Simulation summary

brannerite-type CuV2O6 (C2/m) by PBEsol+SOC => maximum site-projected spin moment 0.572 μ_B, magnitude of the largest atomic orbital magnetic moment 0.088 μ_B; vs experimental value: CuV2O6 (triclinic, P-1): ordered moment 0.7 μB (for Cu, 0 K, powder neutron diffraction with NMR extrapolation)
hexagonal Ni5Ta (P-62m) by HISS (remark: without LO-TO splitting) => highest optical phonon frequency at Γ 302 cm-1
orthorhombic SnTa5 (Cmmm) by PET-OMAD-S (machine-learned potential) => ΔEf 0.0 eV atom⁻¹
monoclinic Ga2InBP4 (Cm) by DFT (PBEsol) => highest Gamma-point phonon wavenumber of the calculated cell 682.8 cm-1
monoclinic selenium disulfide (C2), uniaxial [010] strain of +1.5% by rev-vdW-DF2 (remark: doubtful: it relaxed to a cell whose proportions differ from the given one's by over 8%) => volume per atom 24 A^3/atom
triclinic ordered CaSi1.5Ge0.5O5 (P-1) by rigid-ion Morse (force field) => volume per atom 11 A^3/atom
ZrHf2S2Se4 (P-3m1) by HSE06 hybrid DFT => calculated smallest valence-to-conduction band gap at the same k-point 1.870 eV
hexagonal VMoTe4 (P-6m2) by HSE06 hybrid DFT (remark: doubtful: it includes the strain energy of another functional's geometry) => ΔEf -0.4 eV atom⁻¹
orthorhombic zirconium germanate (Cmmm) by DFT (PBEsol) => calculated smallest valence-to-conduction band gap at the same k-point 1.374 eV
trigonal Mg4Hg2SeTe5 (P3m1), uniaxial [11-20] strain of +1.6% by WC => calculated smallest valence-to-conduction band gap at the same k-point 0.179 eV
Hf4NiGe (I422) by MACE-MPA-0 (machine-learned potential) => bulk modulus B0 136 GPa
CaSnF6 (P312), at 8 GPa by DD-RSH-CAM => calculated energy gap 12.5 eV
orthorhombic GaW6Ti (Amm2) by PET-OMat-S (machine-learned potential) => bulk modulus B0 231 GPa
monoclinic Na2K2SiO4 (C2/m) by SCAN => calculated energy gap 0.9 eV
tetragonal Ga4Pt3Sr (P4/mmm) by DFT (PBEsol) => calculated energy gap 0.0 eV
Al5N2P3 (Imm2) by HSE06 hybrid DFT (remark: without LO-TO splitting) => highest optical phonon frequency at Γ 723 cm-1